{"compound": "AgCa2Sn5", "space_group": "I-42m, no. 121", "method": "r2SCAN meta-GGA", "unscreened intraband plasma energy [eV]": 4.56, "smallest principal Drude plasma energy ħω_p [eV]": 3.42, "lowest-energy plasmon [eV]": 12.70, "−ε′/ε″ (633 nm)": 0.70, "solar absorptivity of the opaque material [%]": 28, "visible light transmittance of a 10 nm film [%]": 17}
{"compound": "Ga3Sn", "space_group": "I4/mmm", "method": "r2SCAN meta-GGA", "unscreened intraband plasma energy [eV]": 11.20, "lowest-energy plasmon [eV]": 13.49, "−ε′/ε″ (633 nm)": 1.6, "solar absorptivity of the opaque material [%]": 11, "visible light transmittance of a 10 nm film [%]": 8, "spectral width of the indefinite-permittivity range [eV]": 0.00}
{"compound": "SrMgPdSi2", "space_group": "I-4m2", "method": "r2SCAN meta-GGA", "unscreened intraband plasma energy [eV]": 4.40, "smallest principal Drude plasma energy ħω_p [eV]": 4.31, "lowest-energy plasmon [eV]": 14.20, "solar absorptivity of the opaque material [%]": 50, "visible light transmittance of a 10 nm film [%]": 36, "spectral width of the indefinite-permittivity range [eV]": 0.00}
{"compound": "SiTaZr", "space_group": "Pnma, no. 62", "method": "r2SCAN meta-GGA", "unscreened intraband plasma energy [eV]": 3.23, "smallest principal Drude plasma energy ħω_p [eV]": 2.60, "lowest-energy plasmon [eV]": 18.94, "solar absorptivity of the opaque material [%]": 46, "visible light transmittance of a 10 nm film [%]": 24, "spectral width of the indefinite-permittivity range [eV]": 0.00}
{"compound": "In8Pd3Sr3", "space_group": "Immm, no. 71", "method": "r2SCAN meta-GGA", "unscreened intraband plasma energy [eV]": 3.41, "smallest principal Drude plasma energy ħω_p [eV]": 3.06, "lowest-energy plasmon [eV]": 11.20, "−ε′/ε″ (633 nm)": 0.18, "solar absorptivity of the opaque material [%]": 40, "visible light transmittance of a 10 nm film [%]": 23}
{"compound": "Ag4Ga2In", "space_group": "Cmmm, no. 65", "method": "r2SCAN meta-GGA", "unscreened intraband plasma energy [eV]": 7.22, "smallest principal Drude plasma energy ħω_p [eV]": 6.95, "lowest-energy plasmon [eV]": 11.18, "−ε′/ε″ (633 nm)": 0.84, "solar absorptivity of the opaque material [%]": 23, "visible light transmittance of a 10 nm film [%]": 21}
{"compound": "As2CaNi2", "space_group": "I4/mmm, no. 139", "method": "r2SCAN meta-GGA", "unscreened intraband plasma energy [eV]": 4.84, "smallest principal Drude plasma energy ħω_p [eV]": 4.35, "lowest-energy plasmon [eV]": 2.81, "transparency window width above the plasmon energy [eV]": 0.00, "solar absorptivity of the opaque material [%]": 46, "visible light transmittance of a 10 nm film [%]": 33, "observed": "plasma energy 4.34 eV (single crystal, in the basal plane, 300 K, ab-plane reflectance)"}
{"compound": "Ti2GaAl6", "space_group": "C2/m", "method": "r2SCAN meta-GGA", "unscreened intraband plasma energy [eV]": 3.76, "smallest principal Drude plasma energy ħω_p [eV]": 2.70, "lowest-energy plasmon [eV]": 16.47, "solar absorptivity of the opaque material [%]": 38, "visible light transmittance of a 10 nm film [%]": 15, "spectral width of the indefinite-permittivity range [eV]": 0.00}